formula & symmetry & case & functional & remark & result & measured \\
\hline
Pd7Ge & Fm-3m & - & PET-OMat-S (machine-learned potential) & - & lowest optical phonon at the zone centre (negative if imaginary) -28.84 cm⁻¹ & - \\
calcium zirconium oxide (Ca$_{2}$ZrO$_{4}$) & I4/mmm & - & MS1 & doubtful & mean electron effective mass 0.55 electron masses & - \\
ordered InAs$_{0.2}$Sb$_{0.8}$ & R$\bar{3}$m & at 4 GPa & r2SCAN meta-GGA & - & lattice constant a 4.137 Å; lattice constant c 51.77 Å; density 7.373 g/cm³; mean distance to the nearest neighbour 2.921 Å; shortest distance from Sb to its first shell of neighbours 2.951 Å; longest distance from Sb to its first shell of neighbours 3.007 Å & - \\
C$_{12}$H$_{14}$N$_{4}$O$_{6}$Zn & P$\bar{1}$ & - & r2SCAN+D3(BJ) & - & lattice constant a 5.047 Å; lattice constant b 6.318 Å; lattice constant c 12.14 Å; density 1.808 g/cm³; mean distance to the nearest neighbour 1.177 Å; shortest distance from Zn to its first shell of neighbours 2.100 Å & b = 6.469, c = 12.343 Å (single crystal, 273 K, single-crystal X-ray diffraction, on the paper's own axes) \\
intermetallic Sr$_{2}$Pt$_{3}$AuGa$_{4}$ & P$\bar{4}$m2 & - & mBEEF & - & density of states within about 0.2 eV of the Fermi level 0.456 states/eV per atom & - \\
Pd6CoSi7 & P4/mmm & on the lattice of Ni6CoSi7 & GGA-PBEsol & - & density of states within about 0.4 eV of the Fermi level 0.294 states/eV per atom & - \\
intermetallic Co$_{2}$Pt$_{2}$Cu$_{3}$ & C2/m & -0.75% biaxial strain in the (001) plane & HSE06 hybrid DFT & - & calculated band gap 0.00 eV & - \\
tantalum ruthenium silicide (TaRu$_{5}$Si$_{4}$) & P4/mmm & - & GGA-PBEsol & - & volume 12.9 Å³ per atom & - \\